Computed values

SrCaMg4 [No. 186], substitutional Cd impurity at the Mg site (CdMg) (site 2 of 2), 12.5% Cd; PBEsol; lattice constant a: 6.268 Å; lattice constant c: 9.967 Å; mean distance from the doped site to its 6 nearest neighbours: 3.046 Å; change in volume per atom: -2.564 %
NiCoSi4 [No. 166]; PBE; lattice constant a: 3.805 Å; lattice constant c: 18.65 Å; density: 4.898 g/cm³; mean distance to the nearest neighbour: 2.311 Å; shortest distance between two atoms: 2.295 Å
rutile titania [No. 136]; LDA; lattice constant a: 4.543 Å; lattice constant c: 2.917 Å; density: 4.405 g/cm³; mean distance to the nearest neighbour: 1.927 Å; shortest distance between two atoms: 1.927 Å [measured: a = 4.594 Å (rutile), density 4.2 g/cm³ (rutile)]
C15 ZrFe2 [No. 227]; PBEsol; lattice constant a: 6.929 Å [measured: a = 7.073 Å (C15, 298 K)]